Q: What does r2SCAN give for MoRhPd2 (space group R3m)?
A: The absorption of a small sphere in water (400 to 700 nm) is 8.4 μm²/μm³ and the absorption of a small sphere in water (700 to 1350 nm) is 2.3 μm²/μm³.

Q: What does r2SCAN give for Li2PdPtH6 (space group R-3)?
A: The mean Bader charge (Li) is 0.91 e, the mean Bader charge (Pd) is -0.15 e, the mean Bader charge (Pt) is -0.26 e and the mean Bader charge (H) is -0.24 e.

Q: What does r2SCAN+rVV10 give for Ba8As3NI4 (space group R-3m)?
A: The calculated band gap with spin-orbit coupling is 1.20 eV.

Q: What does GW (G0W0 from r2SCAN) give for the strontium bismuth oxide Sr2Bi2O5 (space group Pnma, orthorhombic)?
A: The calculated band gap is 4.0 eV.

Q: What does r2SCAN give for the yttrium scandium silicide Y3ScSi2 (space group Immm, orthorhombic)?
A: The states at the Fermi level per eV per atom of its element (Y 4d) is 0.70, the states at the Fermi level per eV per atom of its element (Sc 3d) is 0.84 and the states at the Fermi level per eV per atom of its element (Si 3p) is 0.15.

Q: What does r2SCAN+rVV10 give for Sc(SH)S (space group Cmc2_1, orthorhombic)?
A: The electron mass within layers is 0.87 m_e, the electron density of states mass is 1.7 m_e, the effective density of conduction states at 300 K is 5.5e+19 per cm³, the distance to the next conduction band is 0.16 eV, the hole mass is 0.59 m_e and the hole mass within layers is 0.41 m_e.

Q: What does r2SCAN+rVV10 shifted to the HSE06 gap give for C15H18INO (space group P-1, triclinic)?
A: The refractive index at long wavelengths is 1.78, the electronic permittivity is 3.16, the refractive index at 589 nm is 1.82, the birefringence at long wavelengths is 0.232, the birefringence at 589 nm is 0.267 and the Abbe number is 24.

Task: estimate the r2SCAN result for the Y-Mg-Cu compound YMg14Cu (space group Amm2, orthorhombic).
Answer: mean Bader charge (Cu) -3.43 e

Q: What does r2SCAN give for the Ta-Ir-Al compound TaIr4Al5 (space group P4/mmm, tetragonal)?
A: The volume is 14 Å³ per atom.

Task: estimate the HSE06 result for the magnesium aluminum chromium sulfide MgAlCrS4 (space group Imma, orthorhombic).
Answer: calculated band gap 2.8 eV

Q: What does r2SCAN give for CsK2ReO4 (space group I-4)?
A: The electron density of states mass is 14 m_e, the effective density of conduction states at 300 K is 1.2e+21 per cm³, the distance to the next conduction band is 0.05 eV, the hole mass is 9.6 m_e, the hole density of states mass is 12 m_e and the effective density of valence states at 300 K is 1e+21 per cm³.

Q: What does HSE06 give for the silver gold indium selenide AgAuIn2Se4 (space group I-42m, tetragonal)?
A: The calculated band gap is 0.2 eV.

Q: What does r2SCAN+U+rVV10 give for the potassium manganese bromide K2MnBr4 (space group P2_1/m, monoclinic)?
A: The largest spin moment within a sphere is 4.39 μB.

Task: estimate the r2SCAN result for the calcium manganese gallium sulfide Ca2MnGaS5 (space group Cmc2_1, orthorhombic).
Answer: mean Bader charge (Ca) 1.54 e, mean Bader charge (Mn) 1.32 e, mean Bader charge (Ga) 1.32 e and mean Bader charge (S) -1.14 e

Experiment gives TiNiSn (F-43m) a volume of 17.47 Å³/atom (diffraction).
Task: estimate the r2SCAN result for half-Heusler titanium nickel tin (space group F-43m, cubic).
Answer: volume 17 Å³ per atom

Q: What does r2SCAN give for Ca2Pt4InSn3 (space group P-4m2)?
A: The unscreened plasma energy of free electrons is 4.67 eV, the least unscreened plasma energy over polarisations is 2.99 eV, the lowest plasmon is 12.11 eV, the plasmonic quality −ε1/ε2 at 633 nm is 0.71, the sunlight absorbed by an opaque piece is 34 % and the daylight through a 10 nm film is 37 %.